DFT (r2SCAN) run on NaKTeBr6(11-20) slab (P312), thickness t = 7.3 Å finished: mean nearest-neighbour distance = 2.774 Å, film thickness measured between the outermost atomic centers = 7.616 Å, smallest interatomic separation = 2.589 Å
DFT (r2SCAN) run on TiCuNaF6 (P312) (remark: doubtful: two programs disagree under PBEsol) finished: k (193 nm) = 0.616
DFT (r2SCAN) run on Rb2ZrBr6 (Fm-3m), (111) surface, 12.3 Å film finished: surface energy per unit area = 0.07 J/m^2
r2SCAN+SOC run on Os2B3(10-10) slab (P63/mmc), thickness t = 10.1 Å finished: N(E) within ~0.2 eV of E_F = 0.251 states/eV per atom
DFT (r2SCAN) run on ZrCuAu2Te4 (Fmm2) (remark: doubtful: the k-mesh, or the interpolation on it, may be too coarse) finished: lattice parameter along the a axis = 8.831 Å, b-axis length = 8.875 Å
hybrid DFT (HSE06) run on HgCu2GeS2Se2 (C2), Cl-for-Se substitution (Cl_{Se}), 1 of 8 replaced finished: calculated largest E_g near the Fermi energy = 0.499 eV, calculated ε(lowest unoccupied) − ε(highest occupied) = 0.499 eV, net μ_spin per cell = 1 Bohr magnetons, largest atomic spin magnetic moment = 0.217 Bohr magnetons
hybrid DFT (HSE06) run on Cu3AgTi2(11-20) slab (P3m1), thickness t = 8.1 Å (remark: doubtful: it includes the strain energy of another functional's geometry) finished: surface energy per unit area = 1.17 J/m^2
DFT (PBEsol) run on Ag2RbCs3P2 (Pm), neutral antisite Rb on the Ag sublattice (Rb_{Ag}), 32 atoms per supercell, pure elements as reference finished: formation energy E_f = 1.56 eV
DFT (r2SCAN) run on ordered Ta0.6Nb0.4W (P2/m) (remark: doubtful) finished: N(E) within ~0.2 eV of E_F = 0.656 states/eV per atom
HSE03 run on Mg2CoWO6 (R3), neutral O vacancy (site 1 of 2), 40-atom cell (remark: doubtful) finished: calculated largest E_g near the Fermi energy = 1.183 eV, calculated ε(lowest unoccupied) − ε(highest occupied) = 1.183 eV, net μ_spin per cell = 10 Bohr magnetons, largest atomic spin magnetic moment = 2.656 Bohr magnetons
DFT (PBEsol) run on Al6ZnAg3(10-10) slab (P-3m1), thickness t = 10.2 Å finished: N(E) within ~0.2 eV of E_F = 0.359 states/eV per atom
DFT (r2SCAN) run on CoRh(110) slab (I41/amd), thickness t = 6.4 Å finished: surface energy per unit area = 2.34 J/m^2
LAK run on Ge2Si5(100) slab (C2/m), 15.7 Å layer with hydrogen surface passivation finished: CBM depth below vacuum = 3.42 eV
DFT (r2SCAN) run on InPt2Ca2 (C2/c) finished: lattice parameter along the a axis = 10.11 Å, b-axis length = 5.687 Å, c lattice constant = 8.138 Å, D_calc = 8.589 g/cm^3, mean nearest-neighbour distance = 2.803 Å, interaxial angle β in the conventional cell = 104.6 degrees [experimental value: a = 10.043, b = 5.689, c = 8.131 Å (X-ray powder and single-crystal diffraction, on the paper's own axes)]
mBJ run on zinc diarsenide (ZnAs2) (Pna21) finished: m_h* (harmonic average over directions) = 0.558 m_e, median optical excitation energy = 4.324 eV [experimental value: ZnAs2 (monoclinic, P21/c): hole mass 2.45 m_e]
DFT (PBEsol) run on VZr2S4Te2, P-for-Te substitution (P_{Te}) (next to 2 V and 1 Zr) in a sheet, 1 of 6 replaced (remark: doubtful) finished: workfunction = 5.32 eV